Task: estimate the LDA result for bcc titanium.
Answer: density of electronic states g(E) within roughly 0.2 eV on either side of the Fermi level 2.302 states/eV per atom and average Fermi velocity 2.982 10⁵ m/s

Q: What does PBE+U give for BaZr3O6 (space group P4/mmm)?
A: The density of electronic states g(E) within roughly 0.2 eV on either side of the Fermi level is 0.533 states/eV per atom.

Q: What does WC give for bcc tantalum?
A: The density of electronic states g(E) within roughly 0.2 eV on either side of the Fermi level is 1.309 states/eV per atom and the average Fermi velocity is 6.136 10⁵ m/s.

Q: What does r²SCAN give for TaWRh6 (space group P4/mmm)?
A: The density of electronic states g(E) within roughly 0.2 eV on either side of the Fermi level is 0.542 states/eV per atom.

Q: What does GGA-PBE give for SnPbGe2 (space group Pmm2)?
A: The density of electronic states g(E) within roughly 0.2 eV on either side of the Fermi level is 0.469 states/eV per atom and the average Fermi velocity is 9.312 10⁵ m/s.

Task: estimate the revPBE result for HgRuP2 (space group R3m) (at 6 GPa).
Answer: density of electronic states g(E) within roughly 0.2 eV on either side of the Fermi level 0.724 states/eV per atom and average Fermi velocity 4.056 10⁵ m/s

Task: estimate the revPBE result for TiW (space group Pm-3m) (ε_biax = +0.5% in the (001) plane).
Answer: density of electronic states g(E) within roughly 0.2 eV on either side of the Fermi level 1.625 states/eV per atom and average Fermi velocity 4.558 10⁵ m/s

Task: estimate the LDA result for RbFeCl3 (space group P63/mmc) (+2% biaxial strain in the (0001) plane, other dimensions held).
Answer: density of electronic states g(E) within roughly 0.2 eV on either side of the Fermi level 1.163 states/eV per atom, spin polarization P close to the Fermi level -100 % and maximum atom-resolved spin moment 3.420 μB
When unstrained RbFeCl3 (P63/mmc) is measured, the ordered moment is 2 μB (for Fe, 1.6 K, neutron powder diffraction).

Task: estimate the GGA-PBE result for hexagonal tungsten mononitride (space group P-6m2).
Answer: density of electronic states g(E) within roughly 0.2 eV on either side of the Fermi level 0.519 states/eV per atom and average Fermi velocity 6.978 10⁵ m/s

Q: What does GGA-PBEsol give for bcc indium?
A: The density of electronic states g(E) within roughly 0.2 eV on either side of the Fermi level is 0.453 states/eV per atom, the average Fermi velocity is 15.36 10⁵ m/s, the elastic stiffness c11 is 43.03 GPa, the elastic stiffness c12 is 45.53 GPa and the elastic stiffness c44 is 12.29 GPa.

Q: What does GGA-PBE give for SiGa (space group P63/mmc)?
A: The density of electronic states g(E) within roughly 0.2 eV on either side of the Fermi level is 0.418 states/eV per atom and the average Fermi velocity is 12.08 10⁵ m/s.

Q: What does optB86b-vdW give for ZrTi3Si3Ge (space group Pm) (-4.5% biaxial strain in the (001) plane)?
A: The density of electronic states g(E) within roughly 0.2 eV on either side of the Fermi level is 0.406 states/eV per atom.

Q: What does LDA give for iron tetraboride (FeB4) (space group Pnnm) (ε_biax = -1.6% in the (100) plane)?
A: The density of electronic states g(E) within roughly 0.2 eV on either side of the Fermi level is 0.324 states/eV per atom, the E_strain is 7.352 meV/atom and the average in-plane stress (tensile positive) is -10.73 GPa.

Task: estimate the GGA-PBEsol result for PdPt2Ni2 (space group Imm2) (constrained to the CoPt2Ni2 lattice).
Answer: density of electronic states g(E) within roughly 0.2 eV on either side of the Fermi level 1.614 states/eV per atom, spin polarization P close to the Fermi level -39.23 % and maximum atom-resolved spin moment 0.702 μB

Task: estimate the r²SCAN result for ordered Sn0.4Ge0.6 (space group Cm) (ε_biax = +1.5% in the (001) plane).
Answer: density of electronic states g(E) within roughly 0.2 eV on either side of the Fermi level 0.030 states/eV per atom, E_strain 3.945 meV/atom and average in-plane stress (tensile positive) 1.620 GPa

Q: What does LDA give for MnPd2Sb (space group Fm-3m) (constrained to the MnCo2Sb lattice)?
A: The density of electronic states g(E) within roughly 0.2 eV on either side of the Fermi level is 0.485 states/eV per atom, the average Fermi velocity is 5.378 10⁵ m/s, the spin polarization P close to the Fermi level is -17.74 % and the maximum atom-resolved spin moment is 3.388 μB.

Q: What does r²SCAN give for B2 ruthenium aluminide (space group Pm-3m) (+3% (001) biaxial strain, out-of-plane dimension fixed)?
A: The density of electronic states g(E) within roughly 0.2 eV on either side of the Fermi level is 0.801 states/eV per atom, the average Fermi velocity is 5.497 10⁵ m/s, the E_strain is 34.34 meV/atom and the average in-plane stress (tensile positive) is 13.10 GPa.

Q: What does GGA-PBEsol give for TiTaGe2Si2 (space group F222) (+4.5% shear strain between [010] and [001])?
A: The density of electronic states g(E) within roughly 0.2 eV on either side of the Fermi level is 0.285 states/eV per atom, the E_strain is 8.256 meV/atom and the shear stress component is 3.953 GPa.

Task: estimate the optB88-vdW result for ordered Ta0.6Nb0.4N (space group Amm2) (ε_biax = -0.5% in the (001) plane).
Answer: density of electronic states g(E) within roughly 0.2 eV on either side of the Fermi level 0.064 states/eV per atom

Q: What does GGA-PBEsol give for Fe5Co3Mn2 (space group P4/mmm)?
A: The density of electronic states g(E) within roughly 0.2 eV on either side of the Fermi level is 0.976 states/eV per atom, the spin polarization P close to the Fermi level is 3.69 % and the maximum atom-resolved spin moment is 2.678 μB.

Q: What does GGA-PBE give for ordered W0.75Mo0.25 (space group P2/m)?
A: The density of electronic states g(E) within roughly 0.2 eV on either side of the Fermi level is 0.469 states/eV per atom and the average Fermi velocity is 7.565 10⁵ m/s.

Task: estimate the WC result for ZrVC2 (space group R-3m).
Answer: density of electronic states g(E) within roughly 0.2 eV on either side of the Fermi level 0.434 states/eV per atom and average Fermi velocity 4.074 10⁵ m/s

Q: What does SCAN give for LuY (space group P-6m2)?
A: The density of electronic states g(E) within roughly 0.2 eV on either side of the Fermi level is 1.683 states/eV per atom and the average Fermi velocity is 3.007 10⁵ m/s.

Task: estimate the RPBE result for Ni2GeSi (space group Pmc21).
Answer: density of electronic states g(E) within roughly 0.2 eV on either side of the Fermi level 0.283 states/eV per atom

Task: estimate the LDA result for SnSi2CGe2 (space group Cm) (+2.25% shear strain between [001] and [010]).
Answer: density of electronic states g(E) within roughly 0.2 eV on either side of the Fermi level 0.160 states/eV per atom, E_strain 2.195 meV/atom and shear stress component 1.704 GPa

Task: estimate the GGA-PBEsol result for HfZr5Au2Ag (space group Fmm2) (ε_biax = +4.5% in the (001) plane).
Answer: density of electronic states g(E) within roughly 0.2 eV on either side of the Fermi level 0.735 states/eV per atom, E_strain 22.53 meV/atom and average in-plane stress (tensile positive) 3.901 GPa

Task: estimate the WC result for AgCuCoSn (space group F-43m).
Answer: density of electronic states g(E) within roughly 0.2 eV on either side of the Fermi level 0.701 states/eV per atom, average Fermi velocity 4.322 10⁵ m/s, spin polarization P close to the Fermi level -39.45 % and maximum atom-resolved spin moment 0.815 μB

Q: What does GGA-PBE give for tantalum carbide (TaC) (space group P63mc) (initial space group P63mc, form 2)?
A: The density of electronic states g(E) within roughly 0.2 eV on either side of the Fermi level is 0.353 states/eV per atom.

Q: What does GGA-PBEsol give for Ge7C (space group P-43m)?
A: The density of electronic states g(E) within roughly 0.2 eV on either side of the Fermi level is 0.098 states/eV per atom.

Q: What does GGA-PBE give for Cu2NiSn (space group Pmmn) (+3% biaxial strain in the (001) plane)?
A: The density of electronic states g(E) within roughly 0.2 eV on either side of the Fermi level is 0.470 states/eV per atom, the E_strain is 11.82 meV/atom and the average in-plane stress (tensile positive) is 4.090 GPa.

Q: What does GGA-PBEsol give for Al2RuFeO6 (space group R3) (remark: doubtful)?
A: The density of electronic states g(E) within roughly 0.2 eV on either side of the Fermi level is 0.745 states/eV per atom, the spin polarization P close to the Fermi level is -7.63 % and the maximum atom-resolved spin moment is 3.419 μB.

Q: What does LDA give for Mn2AsBr (space group R3m)?
A: The density of electronic states g(E) within roughly 0.2 eV on either side of the Fermi level is 0.504 states/eV per atom, the average Fermi velocity is 2.456 10⁵ m/s and the maximum atom-resolved spin moment is 3.450 μB.